Computed values

1. MgTiIrAl(1 1 0) in F-43m, 8.8 Å film: HSE12 (remark: doubtful: it includes the strain energy of another functional's geometry) surface energy 2.09 J/m2
2. YbMnSb2 in P4/nmm: GGA-PBEsol largest spin moment on one atom 3.257 μB [experiment: YbMnSb2 (orthorhombic Pnma): ordered moment = 3.17 μB (single crystal, for Mn, single-crystal neutron diffraction)]
3. CsKNa2Te2 in P4mm, neutral Cs vacancy, 24-atom cell, from the pure elements: GGA-PBEsol formation energy 2.89 eV
4. Mg2Al2Se5 in P-3m1, sheet, 1 layer: HSE06+D3 ionization potential 5.44 eV
5. RhAsTe in Pca21: BEEF-vdW computed band gap 0.47 eV
6. MgHg2ZnTe4(11-20) in R3m, 9.0 Å film: PET-MAD-S 1.6 (machine-learned potential) surface energy 0.25 J/m2
7. Cu2HgIn2S5 in Cm, (010) surface, 3.9 Å film: r2SCAN+rVV10 ionization potential 5.07 eV
8. Cu2MoBr6, Cl replacing Br in a sheet, 1 in 24: MACE-MPA-0 (machine-learned potential) substitution energy -0.34 eV
9. RbMgCrBr6 in P312, (11-20) surface, 6.6 Å film: GGA-PBEsol ionization potential 6.24 eV
10. Mn2Rh3Ge(11-20) in P-3m1, 8.5 Å film: GGA-PBEsol density of states within about 0.2 eV of the Fermi level 0.828 states/eV per atom, spin polarisation near the Fermi level 25.66 %, largest spin moment on one atom 3.877 μB
11. SrPt2CuSi2, slab model of the (10-10) surface, about 11 Å thick (on the ordered crystal's own axes), with Pd for the outermost Pt: SG4 work function 4.29 eV
12. SrRhAuGa2(1 1 0) in P4/nmm, 8.7 Å film: rev-vdW-DF2 work function 3.90 eV
13. Cd3Zn2S3Se2 in Imm2, (100) surface, 4.0 Å film: LDA (remark: doubtful: it includes the strain energy of another functional's geometry) surface energy 0.42 J/m2
14. titanium(IV) sulfide, Bi replacing S in a sheet, 1 in 24: HSE (remark: doubtful: the cell isn't fully relaxed) computed widest gap near the Fermi level 0.925 eV, computed gap between filled and empty levels 0.000 eV
15. LaFeCN in P4/nmm: WC density of states within about 0.2 eV of the Fermi level 0.401 states/eV per atom
16. Ga8S8Te3Se in Pmm2: HSE mean distance from Se to its 2 nearest neighbours 2.366 Å